{"compound": "Rh2PtTi2Al2", "space_group": "R3m", "system": "superlattice with a 1 + 1 repeat", "method": "HISS+SOC", "calculated band-gap energy [eV]": 1.0}
{"compound": "Y2Ni2Cu2ZnCd", "space_group": "Pm", "system": "superlattice with a 1 + 1 repeat", "method": "SevenNet-0 (machine-learned potential)", "enthalpy of formation [eV/atom]": -0.3}
{"compound": "HfZrSe2Te2", "space_group": "P3m1", "system": "superlattice with a 1 + 1 repeat", "method": "DFT (LDA)", "density of electronic states g(E) within roughly 0.4 eV on either side of the Fermi level [states/eV per atom]": 0.257}
{"compound": "RbKH2S2O6", "space_group": "P-1", "system": "superlattice with a 2 + 2 repeat", "method": "DFT-HSE06", "volume per atom [Å3/atom]": 15}
{"compound": "MoWAl10", "space_group": "P312", "system": "1 + 1 superlattice", "method": "rSCAN", "density of electronic states g(E) within roughly 0.4 eV on either side of the Fermi level [states/eV per atom]": 0.175}
{"compound": "TaNi2", "space_group": "I4/mmm", "method": "SevenNet-l3i5 (machine-learned potential)", "volume per atom [Å3/atom]": 13, "experiment": "volume 13.23 Å³/atom (diffraction)"}
{"compound": "Pt4CoNi", "space_group": "P4/nmm", "system": "superlattice with a 2 + 2 repeat", "method": "DFT-PBEsol", "ν (Hill average)": 0.323, "longitudinal sound velocity vl (polycrystalline) [km s⁻¹]": 4.708, "isotropic aggregate VS [km s⁻¹]": 2.407, "Debye temperature from elastic wave velocities [K]": 336.1}
{"compound": "CsAlAsH", "space_group": "P3m1", "method": "DFT-r2SCAN", "volume per atom [Å3/atom]": 25}
{"compound": "rutile TiO2", "space_group": "P42/mnm", "method": "rigid-ion Morse (force field)", "volume per atom [Å3/atom]": 10, "experiment": "volume 10.38 Å³/atom (diffraction)"}
{"compound": "Ta2Ti2WRu3", "space_group": "P4/mmm", "system": "superlattice with a 4 + 4 repeat", "method": "OFR2", "density of electronic states g(E) within roughly 0.4 eV on either side of the Fermi level [states/eV per atom]": 0.642}
{"compound": "B19 WIr", "space_group": "Pmma", "method": "r2SCAN-L", "density of electronic states g(E) within roughly 0.4 eV on either side of the Fermi level [states/eV per atom]": 0.653}
{"compound": "TlAgS", "space_group": "P4/nmm", "method": "MS2", "volume per atom [Å3/atom]": 23}
{"compound": "PdPtAuZn", "space_group": "P4/mmm", "system": "1 + 1 superlattice", "method": "DFT-HSE06", "volume per atom [Å3/atom]": 15}
{"compound": "UPS", "space_group": "P4/nmm", "method": "DFT-r2SCAN", "enthalpy of formation [eV/atom]": -1.5}
{"compound": "perovskite SrGeO3", "method": "DFT-PBEsol", "volume per atom [Å3/atom]": 11, "experiment": "SrGeO3 (C2/c): volume 15.91 Å³/atom (293 K, diffraction)"}
{"compound": "Y2Si3Ge3", "space_group": "Amm2", "system": "superlattice with a 1 + 1 repeat", "method": "PET-OMAD-S (machine-learned potential)", "Debye temperature from elastic wave velocities [K]": 408.4}
{"compound": "Heusler FeCo2Ge", "space_group": "Fm-3m", "method": "DFT-r2SCAN", "density of electronic states g(E) within roughly 0.4 eV on either side of the Fermi level [states/eV per atom]": 0.232, "G_VRH [GPa]": 102.4, "isotropic Young's modulus in the Voigt–Reuss–Hill (VRH) scheme [GPa]": 264.4, "c11 [GPa]": 300.5, "c12 [GPa]": 166.4, "c44 [GPa]": 136.0}
{"compound": "rock-salt VC", "space_group": "Fm-3m", "method": "PBEsol+DMFT", "max. long-lived d moment (PM state) [μB]": 0.120, "largest instantaneous d-shell magnetic moment [μB]": 1.723, "quasiparticle mass enhancement 1/Z": 1.179}
{"compound": "Sc2AuCd", "space_group": "P4/mmm", "method": "TM", "density of electronic states g(E) within roughly 0.4 eV on either side of the Fermi level [states/eV per atom]": 0.894}
{"compound": "TaNbPt2Se6Te2", "space_group": "P3m1", "system": "superlattice with a 1 + 1 repeat", "method": "WC", "density of electronic states g(E) within roughly 0.4 eV on either side of the Fermi level [states/eV per atom]": 0.366}
{"compound": "Ta3Au", "space_group": "P4/mmm", "method": "DFT (LDA)", "volume per atom [Å3/atom]": 17, "experiment": "Ta3Au (Pm-3n): volume 17.78 Å³/atom (diffraction)"}
{"compound": "RbHTe", "space_group": "P21/m", "method": "r2SCAN+D3(BJ)-ATM", "volume per atom [Å3/atom]": 34}
{"compound": "U2CuAuSn2", "space_group": "P-3m1", "system": "superlattice with a 2 + 2 repeat", "method": "DFT-PBEsol", "ρ [g/cm³]": 13.45, "mean nearest-neighbor separation [Å]": 2.790, "unit-cell edge length a [Å]": 4.944, "lattice parameter c [Å]": 11.36, "mean bond length at the Cu site for 11-fold coordination [Å]": 3.012, "mean bond length at the Au site for 11-fold coordination [Å]": 3.057}
{"compound": "HfPtCo2Ni2", "space_group": "Imm2", "system": "superlattice with a 1 + 1 repeat", "method": "DFT-PBEsol", "volume per atom [Å3/atom]": 12}